Calculations on FeSe (iron monoselenide) in Cmme (biaxially strained by +1.2% in the (001) plane) with DFT (LDA) yield a density of states within about 0.4 eV of the Fermi energy of 0.603 states/eV per atom, a highest spin moment of any atom of 1.721 μ_B, a ΔE vs. the undeformed cell of 1.740 meV/atom and an average in-plane stress (σ$_{xx}$ + σ$_{yy}$)/2 (tensile > 0) of 1.317 GPa. Calculations on Sn$_{2}$SrPbO$_{6}$ in P4/mmm with DFT (LDA) yield a second-order elastic constant C$_{33}$ of 329.6 GPa, a second-order elastic constant C$_{44}$ of 85.24 GPa, a Hill-averaged Poisson ratio of 0.268, a polycrystalline longitudinal elastic wave velocity v$_{l}$ of 6.165 km/s, a polycrystalline transverse sound velocity of 3.473 km/s and an elastic Debye temperature θ$_{D}$ of 488.5 K. Calculations on AgAuPt$_{2}$ in P2/m (+1.5% biaxial strain parallel to (001), zero out-of-plane strain) with DFT-PBEsol yield a mean nearest-neighbour distance of 2.827 Å, a shortest Au–neighbor distance in the first coordination shell of 2.827 Å and a distance from gold to the furthest atom in its first coordination sphere of 2.855 Å. With DFT-PBE, we obtain for CoMnCS in Pmn21 a density of states within about 0.2 eV of the Fermi energy of 0.606 states/eV per atom. With DFT-PBEsol, we obtain for NbMnAs$_{2}$ in P$\bar{3}$m1 a density of states within about 0.2 eV of the Fermi energy of 0.601 states/eV per atom, an average Fermi velocity of 3.017 10⁵ m/s, a spin polarisation in the vicinity of the Fermi level of -19.81 % and a highest spin moment of any atom of 2.195 μ_B. Calculations on VRuSb in F-43m (on the lattice of NbRuSb) with PET-OMat-S+D3(BJ) (machine-learned potential) yield a B$_{0}$ of 91 GPa. Calculations on antifluorite sodium monoxide (shear strain of +1.5% between the [001] and [110] directions) with optB88-vdW yield a ΔE vs. the undeformed cell of 0.401 meV/atom and a shear stress τ of 0.530 GPa. Calculations on Mo$_{2}$WNbSe$_{8}$ in Imm2 (+1.5% biaxial strain parallel to (010), zero out-of-plane strain) with GFN1-xTB (tight binding) yield a calculated bandgap of 0.00 eV. Calculations on SnSi$_{4}$ in C2 with HSE06@PBE yield a calculated smallest direct gap of 1.619 eV. Calculations on NbScSr$_{2}$O$_{6}$ in P4/mmm with SevenNet-l3i5+D3(BJ) (machine-learned potential) yield a B$_{0}$ of 152 GPa. Calculations on CuGaSiO4 in Cc with DFT-PBE yield a shortest Ga–neighbor distance in the first coordination shell of 1.853 Å and a distance from gallium to the furthest atom in its first coordination sphere of 2.007 Å. In experiments on unstrained SiO2 (phase not stated), the band gap is 9.0 eV (indirect). With PBE0@PBE, we obtain for orthorhombic tridymite (silicon(IV) oxide) in C222$_{1}$ (shear strain of +1.12% between the [001] and [010] directions) a calculated bandgap of 8.03 eV. With DFT-PBEsol, we obtain for NiCO3 in R-3c (+3% shear strain between [11-20] and [1-100]) a mean nearest-neighbour distance of 1.440 Å, a shortest Ni–neighbor distance in the first coordination shell of 2.022 Å and a distance from nickel to the furthest atom in its first coordination sphere of 2.070 Å. Calculations on ZnMgO$_{2}$ in Cm with rigid-ion Morse (force field) yield a B$_{0}$ of 134 GPa. With DFT-PBE, we obtain for Ba2SrHf3O9 in P4/mmm (remark: doubtful) a formation energy from the elements of -3.38 eV atom⁻¹. Experiment gives AlN (F-43m) a smallest direct gap of 5.93 eV (film, spectroscopic ellipsometry). With HSE06@PBE, we obtain for rock-salt aluminium nitride a calculated smallest direct gap of 7.068 eV. With DFT (LDA), we obtain for PbSnBr2I2 in R3m (remark: doubtful: it includes the strain energy of another functional's geometry) a formation energy from the elements of -0.97 eV atom⁻¹. Experiment gives Sn3N4 (Fd-3m) a band gap of 1.6 eV (powder, soft X-ray absorption and emission spectroscopy). Calculations on Sn3N4 in P63 with HSE06@PBE yield a calculated smallest direct gap of 1.315 eV. Calculations on In$_{6}$P$_{3}$As$_{2}$Sb in P1 with PBEsol+D3 yield an atomic volume of 27.6 Å3/atom. When WS2 (P63/mmc) is measured, the formation enthalpy is -62 kcal/mol (298 K). Calculations on 2H-tungsten(IV) sulfide in P6$_{3}$/mmc with rev-vdW-DF2 yield a formation energy from the elements of -0.97 eV atom⁻¹. With DFT-PBEsol, we obtain for Ni$_{2}$PtCo$_{2}$ in R$\bar{3}$m (biaxially strained by -0.8% in the (0001) plane) a net magnetic moment μ of 1.02 μB/atom. With PET-OMat-S (machine-learned potential), we obtain for TlErSe$_{2}$ in R$\bar{3}$m an atomic volume of 29.1 Å3/atom. With MACE-MPA-0 (machine-learned potential), we obtain for Fe4Co in Fmmm an atomic volume of 11.8 Å3/atom. Experiment gives AlAs (F-43m) a volume of 22.67 Å³/atom (diffraction). With DFT (LDA), we obtain for wurtzite aluminium arsenide an atomic volume of 22.3 Å3/atom. Calculations on GaIn$_{2}$As$_{3}$ in I$\bar{4}$m2 (in the In$_{2}$GaP$_{3}$ lattice) with RPBE yield a calculated smallest direct gap of 0.599 eV. Calculations on CoNi3GeSi3 in Pm (+1% biaxial strain in the (001) plane) with DFT-PBEsol yield an atomic volume of 12.2 Å3/atom. With DFT-PBEsol, we obtain for NbTaNa$_{2}$O$_{6}$ in R3 (remark: doubtful) a hole conductivity effective mass (directional harmonic mean) of 3.245 m0. Experiment gives MnTe (P63/mmc) a = 4.116, c = 6.661 Å (polycrystal, 4 K, neutron powder diffraction). Experiment gives MnTe (hexagonal, P63/mmc) a density of 6 g/cm³ (298 K). With DFT-PBEsol, we obtain for MnTe (manganese monotelluride) in P6$_{3}$/mmc (remark: not the ground state) a cell parameter a of 4.118 Å and a crystallographic density D$_{x}$ of 7.271 g/cc. Calculations on SnPbSe$_{3}$ in R3m with TPSS yield a density of states within about 0.2 eV of the Fermi energy of 0.281 states/eV per atom. In the lab, Mg2Pb (antifluorite, Fm-3m) at ambient pressure shows a density of 5.1 g/cm³. In the lab, Mg2Pb (fluorite type (C1), Fm-3m) at ambient pressure shows a = 6.82 Å. With DFT (r2SCAN), we obtain for antifluorite dimagnesium plumbide (at 4 gigapascals) a cell parameter a of 6.644 Å, a crystallographic density D$_{x}$ of 5.794 g/cc, a mean nearest-neighbour distance of 2.877 Å, a shortest Mg–neighbor distance in the first coordination shell of 2.877 Å, a distance from magnesium to the furthest atom in its first coordination sphere of 2.877 Å and a relative change in volume ΔV/V$_{0}$ of -7.667 %. With DFT-PBE, we obtain for WTa in Cmmm (under uniaxial strain of -2.25% in the [001] direction, other dimensions fixed) a density of states within about 0.2 eV of the Fermi energy of 0.710 states/eV per atom, an average Fermi velocity of 6.661 10⁵ m/s, a ΔE vs. the undeformed cell of 10.29 meV/atom and a σ$_{uniaxial}$ (tensile > 0) of -8.846 GPa. Calculations on ZrHfGeO$_{6}$ in P3m1 with DFT (r2SCAN) yield a formation energy from the elements of -2.87 eV atom⁻¹.